First-principles data

With r2SCAN meta-GGA, we obtain for Mn2CoN in P-6m2, No. 187 (remark: doubtful: the run may have ended in a false, metastable or unconverged electronic or spin state) a mean atomic volume of 9 Å^3/atom. Calculations on VPd3 in Pm-3m (+3% uniaxial strain along [001]) with MEAM (force field) yield a mean atomic volume of 15 Å^3/atom. Experiment gives unstrained VPd3 (I4/mmm) a volume of 14.34 Å³/atom (diffraction).